We ran GGA-PBEsol on RbTlLiMnH6 in P3m1, trigonal and found that its atomic volume is 13 Å³ per atom.
When Hf3MnRu2 in P4/mmm, tetragonal is calculated with GGA-PBEsol, the magnetization M is 0.0 Bohr magnetons per atom.
We ran r²SCAN on ScInTe2 in R3m, rhombohedral and found that its unit-cell parameter a is 4.196 Å and its lattice parameter c is 24.51 Å.
When neutral carbon on the nitrogen site (CN) (site 1 of 3) in Nb5MoC3N3 in P3m1, trigonal (48-atom cell, from the pure elements) is calculated with r²SCAN, the E_f is 1.7 eV.
When the (001) surface of VSi2O6 in C2/c, monoclinic (7.5 Å film) is calculated with r2SCAN+rVV10 (remark: doubtful: it includes the strain energy of another functional's geometry), the surface formation energy is 1.9 J m⁻².
We ran vdW-DF3-opt1 on RuPt in P4/mmm, tetragonal and found that its mean density of states in a window of roughly ±0.2 eV centred on E_F is 1.373 states/eV per atom and its mean Fermi velocity ⟨v_F⟩ is 4.746 10⁵ m/s.
We ran HSE on a (010) film of Ni2SnSb (about 10 Å thick (on the ordered crystal's own axes), with Ge for the outermost Sn) and found that its theoretical bandgap energy is 0.0 eV.
When neutral lithium on the tellurium site (LiTe) in Li3HTeO4 in P21/m, monoclinic (36-atom cell, from the pure elements) is calculated with DFT-LDA (remark: doubtful: it includes the strain energy of another functional's geometry), the E_f is 5.5 eV.
We ran HISS on the (11-20) surface of SnZrBr6 in R-3, rhombohedral (6.8 Å film) and found that its conduction band minimum below the vacuum level is 3.8 eV.
When HgIn4Sb4Te in Cm, monoclinic is calculated with GGA-PBEsol, the atomic volume is 35 Å³ per atom.
We ran HSE on I substituting for Se in TiSn3S6Se2 in C2 (1 in 4) and found that its substitution energy E_sub is 0.1 eV.
We ran rev-vdW-DF2 on iridium incorporated on the niobium sublattice (IrNb) (site 1 of 2) in β-bismuth niobate (1 in 4) and found that its total spin magnetic moment of the cell is 1.999 μ_B and its maximum local spin moment is 0.951 μ_B.
In experiments on MnSi (P213), the volume is 11.82 Å³/atom (diffraction). When B20 manganese monosilicide is calculated with GGA-PBEsol, the atomic volume is 11 Å³ per atom.
We ran GGA-PBEsol on the (110) surface of MgCe in Pm-3m (8.0 Å film) and found that its work function Φ is 3.3 eV.
When MgCdZn2Te4 in Cm, monoclinic is calculated with HSE, the theoretical bandgap energy is 1.8 eV.
When the (100) surface of SrCl4 in P-1 (15.3 Å film) is calculated with r²SCAN, the valence band maximum below the vacuum level is 7.6 eV.
When the (110) surface of ZrTiPdIn in P4mm, tetragonal (6.4 Å film) is calculated with r2SCAN+SOC, the work function Φ is 4.1 eV.
We ran r²SCAN on arsenic incorporated on the tin sublattice (AsSn) in Zr3Sn in Pm-3m, cubic (1 in 8) and found that its substitution energy E_sub is -0.2 eV.
When a two-dimensional structure of RhClI2 in C2/m, monoclinic (2 layers) is calculated with r2SCAN+D3(BJ), the conduction band minimum below the vacuum level is 4.6 eV.
We ran MACE-MPA-0 (machine-learned potential) on silicon incorporated on the antimony sublattice (SiSb) (site 4 of 4) in In3AlSb4 in R3m, rhombohedral (1 in 16) and found that its substitution energy E_sub is 1.0 eV.
When SrCo2N2 in I4/mcm is calculated with GGA-PBEsol, the ΔH_f is -0.5 eV per atom.
When the (001) surface of tetragonal cesium pertechnetate (13.9 Å film) is calculated with HSE12s, the conduction band minimum below the vacuum level is 3.4 eV.
When AlNbC2 in R-3m, rhombohedral is calculated with PET-OMAD-S (machine-learned potential), the atomic volume is 10 Å³ per atom.
When germanium incorporated on the phosphorus sublattice (GeP) in AgIn3P2Te2 in P-4m2, tetragonal (1 in 8) is calculated with DFT-LDA (remark: doubtful: it includes the strain energy of another functional's geometry), the substitution energy E_sub is 0.7 eV.